DFT results

r2SCAN predicts that monoclinic V₂U₂CuKO₁₂ in P2₁/c has a volume per atom of 18.2 Å^3/atom.
r2SCAN predicts that hexagonal Zr₂ScKO₂N₂ in P6₃mc has a volume per atom of 12.9 Å^3/atom.
r2SCAN gives rhombohedral SiB₆ in R3̄m a volume per atom of 10.2 Å^3/atom. In experiments on SiB6 (Pm-3m), the volume is 10.06 Å³/atom (diffraction).
r2SCAN predicts that tetragonal WBaO₄ has a volume per atom of 16.8 Å^3/atom.
HSE06 predicts that orthorhombic ordered In₀.₂Ga₀.₈Sb in Imm2 has a volume per atom of 30.1 Å^3/atom.
r2SCAN+rVV10 predicts that hexagonal magnesium aluminum boride MgAlB₄ in P6/mmm has a volume per atom of 8.9 Å^3/atom.
r2SCAN+rVV10 gives monoclinic ZnSb₂F₈ in C2/m a volume per atom of 14.1 Å^3/atom.
r2SCAN predicts that orthorhombic cobalt nickel germanide CoNi₃Ge₄ in Pmn2₁ has a volume per atom of 13.2 Å^3/atom.
r2SCAN gives triclinic Mo₆RhY₁₁Ba₁₈O₅₄ in P1̄ a volume per atom of 15.2 Å^3/atom.
r2SCAN gives rhombohedral cadmium palladium telluride Cd₁₆PdTe₁₆ in R3m a volume per atom of 34.4 Å^3/atom.
r2SCAN+rVV10 predicts that trigonal ordered NaSn₀.₇₅Ge₀.₂₅P in P3m1 has a volume per atom of 24.2 Å^3/atom.
r2SCAN gives monoclinic sodium strontium gallium oxide NaSrGaO₃ in Cc a volume per atom of 15.5 Å^3/atom.